Computed values

Experiment gives Li4MoO5 (P-1) a volume of 8.91 Å³/atom (diffraction). Li4MoO5 (space group No. 87) was studied in r2SCAN, where its atomic volume equals 8.6 Å³ per atom. YPtAl2 (space group No. 63) was studied in r2SCAN, where its atomic volume equals 19.0 Å³ per atom. sodium hexafluorocobaltate(III) (space group No. 14) was studied in r2SCAN, where its atomic volume equals 11.6 Å³ per atom. Within r2SCAN+rVV10, CsPdPS4 (space group No. 140) is found to have an atomic volume of 31.6 Å³ per atom. Li2CrH4 (space group No. 55) was studied in r2SCAN, where its atomic volume equals 8.0 Å³ per atom. Rb3BeCl5 (space group No. 225) was studied in r2SCAN+rVV10, where its atomic volume equals 33.1 Å³ per atom. As measured, Li2GeO3 (Cmc21) has a volume of 10.66 Å³/atom (diffraction). lithium metagermanate (space group No. 15) was studied in r2SCAN, where its atomic volume equals 8.1 Å³ per atom. Within r2SCAN, TaV2H2 (space group P-6m2) is found to have an atomic volume of 10.0 Å³ per atom. WOsB4 (space group P-6m2) was studied in r2SCAN, where its atomic volume equals 9.2 Å³ per atom. KUS2 (space group No. 166) was studied in r2SCANh, where its atomic volume equals 28.1 Å³ per atom. Within PBE, Rb3OCl (space group No. 62) is found to have an atomic volume of 32.8 Å³ per atom. When LiCaPb (P-6m2) is measured, the volume is 25.73 Å³/atom (293 K, diffraction). Within r2SCAN, LiCaPb (space group No. 187) is found to have an atomic volume of 25.8 Å³ per atom. Within r2SCAN, Cs2BaSrCl6 (space group No. 225) is found to have an atomic volume of 39.5 Å³ per atom. KAlSCl2 (space group No. 46) was studied in r2SCAN, where its atomic volume equals 28.3 Å³ per atom. YCo4Cu (space group P-3m1) was studied in r2SCAN, where its atomic volume equals 13.8 Å³ per atom. Within r2SCAN, NaCr2O5 (space group No. 15) is found to have an atomic volume of 11.5 Å³ per atom.